{"compound": "PtCu3", "space_group": "Pmmm", "method": "MS2", "remark": "doubtful: it includes the strain energy of another functional's geometry", "heat of formation [eV atom⁻¹]": -0.1, "measured": "PtCu3 (Pm-3m): formation enthalpy = -43.19 kJ/mol (powder, direct synthesis calorimetry)"}